We ran r2SCAN on Hf2Ni3Bi3 (No. 44) and found that its volume is 21.6 Å³/atom.
We ran PBE on NbSbHTe (No. 160) and found that its energy of formation is -0.24 eV/atom.
We ran r²SCAN+rVV10 on KNa2AgBr4 (I-4m2) and found that its calculated band gap is 2.63 eV.
We ran r²SCAN+rVV10 on NaCl-type SnS and found that its density is 5.19 g/cm³, its energy above competing phases is 90 meV/atom, its cohesive energy is 3.70 eV/atom and its states at Fermi level is 0.01 per eV per atom. Experimentally, SnS (Pnma) has a cohesive energy of 682 kJ/mol (heats of formation). Experimentally, SnS (herzenbergite, Pnma) has a density of 5.22 g/cm³.
We ran HSE06 on HgW2AsS3 (No. 187) and found that its calculated band gap is 1.12 eV.
When PtTeSe (P3m1) is calculated with phonons alone in r²SCAN, at 300 K, the mean free path of electrons at 300 K in r2SCAN is 9.5 nm.
When Ce2Ni2Sn (Immm) is calculated with r2SCAN, the energy of formation is -0.50 eV/atom.
When Ra2ZrSe4 (Pnma) is calculated with r²SCAN+rVV10, the volume is 34.3 Å³/atom.
We ran r2SCAN on ScPt2Sn (Fm-3m) and found that its volume is 17.7 Å³/atom. In the lab, it shows a volume of 17.28 Å³/atom (diffraction).
We ran r2SCAN on PaRuB2 (No. 62) and found that its energy of formation is -0.60 eV/atom.
When CaIr2Si2 (No. 139) is calculated with PBE, the energy of formation is -0.93 eV/atom.
When Cd4PI5 (No. 25) is calculated with r²SCAN+rVV10, the energy of formation is -0.55 eV/atom.
We ran r²SCAN+rVV10 on Li2ZrF6 (No. 162) and found that its energy of formation is -3.72 eV/atom.
When PbC4O4 (No. 123) is calculated with DD-r²SCANH with spin-orbit coupling, the calculated band gap is 2.71 eV.
We ran anisotropic Eliashberg theory in PBEsol on L10 TiGa and found that its superconducting temperature by anisotropic Eliashberg theory is 0.5 K.
When β-B2O3 is calculated with r2SCAN (remark: without LO-TO splitting), the top optical phonon is 1256 cm-1.
We ran r²SCAN+rVV10 on CaRe2Si2 (No. 139) and found that its energy of formation is -0.32 eV/atom.
When LiCuAs (F-43m) is calculated with r2SCAN, the density is 5.19 g/cm³, the energy above competing phases is 94 meV/atom, the cohesive energy is 3.12 eV/atom and the states at Fermi level is 0.46 per eV per atom.
When ThBi (No. 225) is calculated with PBEsol with the coupling to phonons, with spin-orbit coupling, the Sommerfeld coefficient γ, with spin-orbit coupling is 5.59 mJ/(mol K²).
We ran r²SCAN+U on Co3O4 (No. 227) and found that its largest atomic moment is 2.45 μB, its magnetisation is 0.00 T and its lead of parallel spins over the best other order is -17 meV per magnetic atom. Experiment gives it an ordered moment of 3.25 μB (for Co, 4.2 K, Co2+ site).
We ran rev-vdW-DF2 on CdSb2Br2 (No. 164) (no spin) and found that its density is 5.31 g/cm³.
When Ba2GeTe4 (No. 11) is calculated with r2SCAN, the density is 5.23 g/cm³, the energy above competing phases is 25 meV/atom and the cohesive energy is 3.68 eV/atom.
When Cs2AgPdCl5 (P4/mmm) is calculated with r2SCAN, the density-of-states mass of the electrons is 0.507 mₑ, the electron mass in the lightest direction is 0.501 mₑ, the electron mass in the heaviest direction is 0.556 mₑ, the electrons' distance to the next band at their edge is 4.34 eV, the density-of-states mass of the holes is 1.19 mₑ and the hole mass in the lightest direction is 0.573 mₑ.
When A15 V3Ir (Pm-3n) is calculated with r2SCAN, the phonon-limited resistivity at 300 K along the best direction in r2SCAN is 16.84 μΩ cm, the ratio of the highest to the lowest resistivity by direction in r2SCAN is 1, the phonon-limited resistivity at 77 K by Ziman's formula in r2SCAN is 1.54 μΩ cm, the rise of the phonon-limited resistivity with temperature at 300 K in r2SCAN is 0.40 % per K, the Drude lifetime of the electrons at 300 K in r2SCAN is 18.3 fs and the plasma energy in r2SCAN is 3.98 eV.